Calculated properties

Q: What does r2SCAN give for monoclinic Cs₃CuOTe (P2₁/m)?
A: The mean atomic volume is 39.1 Å³/atom.

In experiments on La2TiO5 (Pnma), the volume is 15.46 Å³/atom (293 K, diffraction).
Q: What does r2SCAN give for orthorhombic La₂TiO₅ (Pnma)?
A: The mean atomic volume is 15.5 Å³/atom.

Q: What does r2SCAN+U give for monoclinic MgFeO₂ (C2/m)?
A: The mean atomic volume is 9.8 Å³/atom.

Task: estimate the r2SCAN+rVV10 result for monoclinic Hf₅Sn₂Se₁₂ (C2/m).
Answer: mean atomic volume 28.2 Å³/atom

Q: What does r2SCAN give for orthorhombic BiCdO₂Br (Cmcm)?
A: The mean atomic volume is 19.4 Å³/atom.

Q: What does r2SCAN+rVV10 give for monoclinic Cs₄CrSiP₄ (P2/m)?
A: The mean atomic volume is 32.3 Å³/atom.

In the lab, Pb2O3 (P21/c) shows a volume of 15.28 Å³/atom (diffraction).
Task: estimate the r2SCAN result for hexagonal lead sesquioxide (P6₃).
Answer: mean atomic volume 19.7 Å³/atom

Q: What does PBE give for CuMn2ScSe4 (P42/nmc)?
A: The mean atomic volume is 27.8 Å³/atom.